Simulation summary

With GGA-PBEsol, we obtain for the TiNiSi2(001) surface (Pmmn, No. 59) (9.7 Å thick layer) a work function φ of 3.65 eV.
Calculations on the (100) surface of TiNiGeV (Pmn21) (6.3 Å film) with GGA-PBEsol yield a work function φ of 4.47 eV.
Calculations on the B2 HfCo(110) surface (8.9 Å thick layer) with GGA-PBE yield a work function φ of 3.94 eV.
With r²SCAN, we obtain for the ZrNb2CN2(010) surface (Immm, No. 71) (9.0 Å thick layer) (remark: doubtful: the k-mesh, or the interpolation on it, may be too coarse) a work function φ of 2.73 eV.
With r²SCAN, we obtain for the (100) surface of LuRu2Si2 (I4/mmm) (6.2 Å film) a work function φ of 4.47 eV.
Calculations on the (10-10) facet of molybdenum mononitride (MoN) (P63/mmc, No. 194) (9.8 Å thick layer) with r²SCAN yield a work function φ of 4.79 eV. Experiment gives MoN (phase not stated) a work function of 5.33 eV (capacitor top electrode material).
Calculations on a two-dimensional crystal of BiVP2Br2 (Pm, No. 6) (thickness 1 layer) with LDA (remark: doubtful) yield a work function φ of 5.77 eV.
Calculations on the CuSn4(110) surface (Ccce, No. 68) (8.3 Å thick layer) with GGA-PBEsol yield a work function φ of 4.11 eV.
With GGA-PBEsol, we obtain for the RuCoCu2(11-20) surface (P3m1, No. 156) (6.4 Å thick layer) a work function φ of 4.54 eV.
Calculations on a two-dimensional crystal of CdHgPCl (R3m, No. 160) (thickness 1 layer) with LDA (remark: doubtful: the k-mesh, or the interpolation on it, may be too coarse) yield a work function φ of 4.54 eV.
With GGA-PBE, we obtain for the (11-20) surface of GeC (R-3m) (16.3 Å film) a work function φ of 4.42 eV.
With GGA-PBE, we obtain for the (100) surface of MnP-type IrSi (Pnma) (5.6 Å film) a work function φ of 5.16 eV. When IrSi (Pnma) is measured, the work function is 5.08 eV (photoemission in UHV).
Calculations on a (110) slab of silica (SiO2) (approximately 12 Å thick, with S on the outermost O sites) with GGA-PBE yield a work function φ of 3.81 eV.
Calculations on the (101) surface of TiNiSi4 (P4/mmm) (6.3 Å film) with r²SCAN yield a work function φ of 5.00 eV.
Calculations on the InAlNSb(11-20) surface (P3m1, No. 156) (5.8 Å thick layer) with GGA-PBE (remark: doubtful) yield a work function φ of 4.61 eV.
Calculations on the Hf2Zr2CN3(11-20) surface (R3m, No. 160) (8.1 Å thick layer) with GGA-PBE yield a work function φ of 3.07 eV.
Calculations on a (0001) film of Te (about 14 Å thick) with GGA-PBEsol yield a work function φ of 4.68 eV.
Calculations on the HfVO4(010) surface (Cmmm, No. 65) (13.2 Å thick layer) with GGA-PBEsol yield a work function φ of 5.05 eV.
Calculations on the Ag2Al5(11-20) surface (R-3m, No. 166) (7.2 Å thick layer) with r²SCAN yield a work function φ of 4.05 eV.
With LDA, we obtain for the fluorite-type PtSn2(111) surface (15.1 Å thick layer) a work function φ of 4.32 eV.
Calculations on the CaBi2(001) surface (Cmcm, No. 63) (4.5 Å thick layer) with GGA-PBEsol yield a work function φ of 3.77 eV.
With GGA-PBEsol, we obtain for the (111) surface of L12 FeNi3 (Pm-3m) (4.0 Å film) a work function φ of 5.11 eV.
With r²SCAN, we obtain for a (100) slab of platinum digermanide (PtGe2) (approximately 12 Å thick, with Pb on the outermost Ge sites) a work function φ of 4.24 eV.
With GGA-PBE, we obtain for the CoNi2Si6(100) surface (I4/mmm, No. 139) (7.6 Å thick layer) a work function φ of 4.88 eV.